Compound; Space group; System; Theory; Remark; Result; measured
PdNi; Pm-3m; -; GGA-PBEsol; -; "density of electronic states g(E) within roughly 0.2 eV on either side of the Fermi level 1.522 states/eV per atom; mean Fermi speed 2.777 10⁵ m/s; electron spin polarization in an energy window around EF -64.51 %; largest local spin magnetic moment μ_spin 0.817 μ_B"; -
MoNbS2Se2; P3m1; -; GGA-PBE; -; density of electronic states g(E) within roughly 0.2 eV on either side of the Fermi level 0.469 states/eV per atom; -
Ti3Pb; P63/mmc; -; RPBE; -; density of electronic states g(E) within roughly 0.2 eV on either side of the Fermi level 1.264 states/eV per atom; -
TiVSi2; Pmmm; +1.2% shear strain between [100] and [010]; r2SCAN meta-GGA; -; "density of electronic states g(E) within roughly 0.2 eV on either side of the Fermi level 0.645 states/eV per atom; mean Fermi speed 4.142 10⁵ m/s; strain energy 1.047 meV atom⁻¹; shearing stress (τ) 2.077 GPa"; -
La2RuSbO6; Fm-3m; -; WC; -; density of electronic states g(E) within roughly 0.2 eV on either side of the Fermi level 0.282 states/eV per atom; -
LiPdGa2; Fm-3m; at 5 GPa; r2SCAN meta-GGA; -; "density of electronic states g(E) within roughly 0.2 eV on either side of the Fermi level 0.203 states/eV per atom; mean Fermi speed 11.43 10⁵ m/s"; -
InAlAsSb; Pmm2; at 2 GPa; GGA-PBE; -; density of electronic states g(E) within roughly 0.2 eV on either side of the Fermi level 0.382 states/eV per atom; -
SrRu2As2; I4/mmm; -1% uniaxial strain along [100]; WC; -; density of electronic states g(E) within roughly 0.2 eV on either side of the Fermi level 0.353 states/eV per atom; -
CoAgAl; I4mm; +0.8% uniaxial strain along [001]; RPBE; doubtful; density of electronic states g(E) within roughly 0.2 eV on either side of the Fermi level 0.491 states/eV per atom; -
L10 NiFe; P4/mmm; +2% uniaxial strain along [001]; r2SCAN meta-GGA; -; "density of electronic states g(E) within roughly 0.2 eV on either side of the Fermi level 0.601 states/eV per atom; mean Fermi speed 5.097 10⁵ m/s; electron spin polarization in an energy window around EF -51.75 %; largest local spin magnetic moment μ_spin 2.902 μ_B; strain energy 2.038 meV atom⁻¹; longitudinal stress in uniaxial tension (+) or compression (−) 3.458 GPa"; unstrained Fe0.5Ni0.5 (alloy, Fm-3m): ordered moment = 2.54 μB (single crystal, for Fe, 300 K, disordered, neutron scattering)
tantalum ditelluride; -; two-dimensional crystal; SCAN; -; density of electronic states g(E) within roughly 0.2 eV on either side of the Fermi level 0.657 states/eV per atom; -
Ag2PbTiO4; P-3m1; at 4 GPa; r2SCAN meta-GGA; -; "density of electronic states g(E) within roughly 0.2 eV on either side of the Fermi level 0.346 states/eV per atom; electron spin polarization in an energy window around EF 28.37 %; largest local spin magnetic moment μ_spin 0.561 μ_B"; -
In2AlNAs2; Imm2; +1.2% shear strain between [001] and [010]; r2SCAN meta-GGA; -; "density of electronic states g(E) within roughly 0.2 eV on either side of the Fermi level 0.047 states/eV per atom; strain energy 0.427 meV atom⁻¹; shearing stress (τ) 0.522 GPa"; -
ordered W0.4Mo0.6; C2/m; -; GGA-PBEsol; -; density of electronic states g(E) within roughly 0.2 eV on either side of the Fermi level 0.544 states/eV per atom; -
RhAl4; R-3m; -; GGA-PBE; -; density of electronic states g(E) within roughly 0.2 eV on either side of the Fermi level 0.468 states/eV per atom; -
Pb2NbWO6; P4/mmm; at 8 GPa; DFT-LDA; -; density of electronic states g(E) within roughly 0.2 eV on either side of the Fermi level 0.326 states/eV per atom; -
W6PtAl; Pm-3; -; GGA-PBEsol; -; density of electronic states g(E) within roughly 0.2 eV on either side of the Fermi level 0.376 states/eV per atom; -
Ag2Cu3AuSn2; Pm; on the lattice of Ag2Cu3NiSn2; r2SCAN meta-GGA; -; density of electronic states g(E) within roughly 0.2 eV on either side of the Fermi level 0.222 states/eV per atom; -
rock salt scandium nitride; Fm-3m; -; TPSS; -; density of electronic states g(E) within roughly 0.2 eV on either side of the Fermi level 0.019 states/eV per atom; -
PdReS4; P2/m; on the lattice of PtReS4; DFT-LDA; -; density of electronic states g(E) within roughly 0.2 eV on either side of the Fermi level 0.564 states/eV per atom; -
NbCr2CN2; P3m1; on the lattice of NbW2CN2; r2SCAN meta-GGA; doubtful; density of electronic states g(E) within roughly 0.2 eV on either side of the Fermi level 0.446 states/eV per atom; -
WTi3Si4; Pmm2; -; GGA-PBEsol; doubtful: the average over energy may be far from the value at the Fermi level itself, and can even change the other way; density of electronic states g(E) within roughly 0.2 eV on either side of the Fermi level 0.495 states/eV per atom; -
TaSnS2Se2; -; two-dimensional crystal; GGA-PBE; -; density of electronic states g(E) within roughly 0.2 eV on either side of the Fermi level 0.423 states/eV per atom; -
4H-Au; P63/mmc; +1.5% uniaxial strain along [0001], other dimensions held; TPSS; doubtful: the k-mesh, or the interpolation on it, may be too coarse; density of electronic states g(E) within roughly 0.2 eV on either side of the Fermi level 0.292 states/eV per atom; -
AlB3As4; Imm2; -; PBE+D3(BJ); doubtful; density of electronic states g(E) within roughly 0.2 eV on either side of the Fermi level 0.064 states/eV per atom; -
ZrTi2N3; I4/mmm; -2% biaxial strain in the (001) plane; r2SCAN meta-GGA; -; "density of electronic states g(E) within roughly 0.2 eV on either side of the Fermi level 0.364 states/eV per atom; strain energy 18.18 meV atom⁻¹; direction-averaged in-plane stress σip (positive for tension) -14.70 GPa"; -
MnAuSb; F-43m; -; r2SCAN meta-GGA; not the ground state; "density of electronic states g(E) within roughly 0.2 eV on either side of the Fermi level 0.260 states/eV per atom; mean Fermi speed 5.366 10⁵ m/s; electron spin polarization in an energy window around EF -17.64 %; largest local spin magnetic moment μ_spin 4.378 μ_B"; ordered moment = 4.2 μB (for Mn)
Ti2PdZn; P4/mmm; -; GGA-PBE; -; "density of electronic states g(E) within roughly 0.2 eV on either side of the Fermi level 1.045 states/eV per atom; mean Fermi speed 2.724 10⁵ m/s"; -
La2Au2GeIn; P3m1; +3% uniaxial strain along [1-100]; GGA-PBE; -; "density of electronic states g(E) within roughly 0.2 eV on either side of the Fermi level 0.662 states/eV per atom; strain energy 3.370 meV atom⁻¹; longitudinal stress in uniaxial tension (+) or compression (−) 1.312 GPa"; -
Hg2AuBi; F-43m; -; r2SCAN+rVV10; doubtful: the k-mesh, or the interpolation on it, may be too coarse; "density of electronic states g(E) within roughly 0.2 eV on either side of the Fermi level 0.518 states/eV per atom; mean Fermi speed 8.163 10⁵ m/s"; -
Sn2Si3C2Ge3; R3m; +2.4% biaxial strain in the (0001) plane; GGA-PBE; -; "density of electronic states g(E) within roughly 0.2 eV on either side of the Fermi level 0.058 states/eV per atom; strain energy 11.09 meV atom⁻¹; direction-averaged in-plane stress σip (positive for tension) 3.697 GPa"; -
NiAg; R-3m; -; r2SCAN meta-GGA; doubtful; "density of electronic states g(E) within roughly 0.2 eV on either side of the Fermi level 0.922 states/eV per atom; electron spin polarization in an energy window around EF -65.38 %"; -